Simulation summary

ZnSe | PBE+D3 | V/N: 22.6 A^3/atom [lab value: volume 22.76 Å³/atom (diffraction)]
TbPO4 [I41/amd] | PBE0 (remark: 4f levels left out) | calculated Eg: 8.64 eV